Simulation summary

Calculations on Pb2Sn2CGe3 [R3m] with LDA yield an enthalpy of formation of 0.53 eV/atom. Calculations on LiMn2O3 [C2/c] with GGA-PBE (remark: not the ground state; doubtful: it includes the strain energy of another functional's geometry) yield an enthalpy of formation of -1.65 eV/atom. With GGA-PBE, we obtain for Sr3Ru2O7 [I4/mmm] (remark: doubtful: it includes the strain energy of another functional's geometry) an enthalpy of formation of -1.95 eV/atom. With GGA-PBEsol, we obtain for Cu6PtRh [P-6m2] (remark: doubtful: it includes the strain energy of another functional's geometry) an enthalpy of formation of 0.00 eV/atom. Calculations on Cd5Zn3S4Se4 [Cm] with r²SCAN yield an enthalpy of formation of -0.78 eV/atom. Calculations on Nb2WCN2 [Ima2] with vdW-DF-cx (remark: doubtful: it includes the strain energy of another functional's geometry) yield an enthalpy of formation of -1.08 eV/atom. With SCAN, we obtain for ordered HfS0.5Se1.5 [P-3m1] (remark: doubtful: it includes the strain energy of another functional's geometry) an enthalpy of formation of -1.55 eV/atom. Measurements on LiZnN (F-43m) find a formation enthalpy of -137 kJ/mol, or -0.475 eV/atom (powder, high-temperature oxide melt drop solution calorimetry). Calculations on LiZnN [P-43m] with GGA-PBE yield an enthalpy of formation of -0.21 eV/atom. With GGA-PBE, we obtain for YAgOTe [P3m1] an enthalpy of formation of -1.37 eV/atom. Calculations on WSnS4 [P2/m] with r²SCAN+rVV10 yield an enthalpy of formation of -0.55 eV/atom. Calculations on Al2CdPdLi4 [R3m] with PET-OMAD-S (machine-learned potential) yield an enthalpy of formation of -0.37 eV/atom. Calculations on ordered Ta0.5Nb0.5N [C2] with GGA-PBE yield an enthalpy of formation of -1.17 eV/atom. With LDA, we obtain for Fe2Sr3O5Br2 [I4/mmm] (remark: doubtful: it includes the strain energy of another functional's geometry) an enthalpy of formation of -2.39 eV/atom. Calculations on BiInCuNi2 [P3m1] with SevenNet-0 (machine-learned potential) yield an enthalpy of formation of 0.01 eV/atom. With GGA-PBE, we obtain for Ca2AsBr [P-6m2] an enthalpy of formation of -1.41 eV/atom. Calculations on InScYN3 [Cmmm] with rSCAN (remark: doubtful: it includes the strain energy of another functional's geometry) yield an enthalpy of formation of -1.33 eV/atom. With PBE+U, we obtain for Tl2V4O9 [C2/m] an enthalpy of formation of -2.19 eV/atom. Calculations on AlGaInP3 [Cm] with GGA-PBE yield an enthalpy of formation of -0.42 eV/atom. Calculations on WTaO4 [Pmn2_1] with r²SCAN (remark: doubtful: it includes the strain energy of another functional's geometry) yield an enthalpy of formation of -2.40 eV/atom. With GGA-PBEsol, we obtain for BiAuSr [P6_3/mmc] an enthalpy of formation of -0.74 eV/atom. With MACE-MPA-0 (machine-learned potential), we obtain for NaBa3Ru2O9 [P63/mmc] (remark: not the ground state) an enthalpy of formation of -2.00 eV/atom. With r²SCAN, we obtain for Pb2Si3C3Sn2 [R3m] an enthalpy of formation of 0.35 eV/atom. Calculations on ScYO3 [R3c] with LDA (remark: doubtful: it includes the strain energy of another functional's geometry) yield an enthalpy of formation of -4.09 eV/atom. Calculations on PtPdTeSe3 [Pc] with r²SCAN (remark: doubtful: it includes the strain energy of another functional's geometry) yield an enthalpy of formation of -0.29 eV/atom. Calculations on Bi2Si3O9 [P6_3/m] with PBE+D3 yield an enthalpy of formation of -2.16 eV/atom. With r²SCAN, we obtain for calcium orthogermanate [P2_1/c] an enthalpy of formation of -2.76 eV/atom. Calculations on ZnMg2O3 [Immm] with MACE-MPA-0 (machine-learned potential) yield an enthalpy of formation of -2.37 eV/atom. With GGA-PBE, we obtain for PbSnSi2O8 [Imm2] (remark: doubtful: it includes the strain energy of another functional's geometry) an enthalpy of formation of -1.78 eV/atom. With SCAN, we obtain for K2SeOF4 [Cmcm] (remark: doubtful: it includes the strain energy of another functional's geometry) an enthalpy of formation of -2.33 eV/atom. Calculations on HgAuNa [P-6m2] with RPBE yield an enthalpy of formation of -0.33 eV/atom. Calculations on Ta3VB4 [Pm] with LAK (remark: doubtful: it includes the strain energy of another functional's geometry) yield an enthalpy of formation of -0.83 eV/atom. With r²SCAN, we obtain for a sheet of AsNbTe4 (remark: doubtful: it includes the strain energy of another functional's geometry) an enthalpy of formation of -0.06 eV/atom.